Computed values

* KBaP in F-43m, -2.4% biaxial strain in the (110) plane: DFT-LDA volume 33.4 Å³ per atom
* HgTe in P63/mmc, #194: optPBE-vdW volume 37.7 Å³ per atom [experimental value: HgTe (F-43m): volume 33.70 Å³/atom (diffraction)]
* GeHf5N8 in F-43m: GGA-PBEsol volume 12.5 Å³ per atom
* Sr2Pt4AgSb3 in P-4m2, -3% uniaxial strain along [001]: GGA-PBEsol volume 22.2 Å³ per atom
* GeNiZr in Pnma, #62: r2SCAN meta-GGA volume 15.5 Å³ per atom
* CdO3Si in Pnma, #62: r2SCAN meta-GGA volume 9.2 Å³ per atom [experimental value: CdO3Si (P21/c): volume 12.62 Å³/atom (293 K, diffraction)]
* Br3Cs2I2Tl3 in C2/m, #12: SevenNet-0 (machine-learned potential) volume 46.8 Å³ per atom
* C20H16Br2 in P-1, #2, at 1.5 GPa: HSE06+D3 volume 9.6 Å³ per atom [experimental value: C20H16Br2 (P-1) at ambient pressure: volume 10.60 Å³/atom (133 K, diffraction)]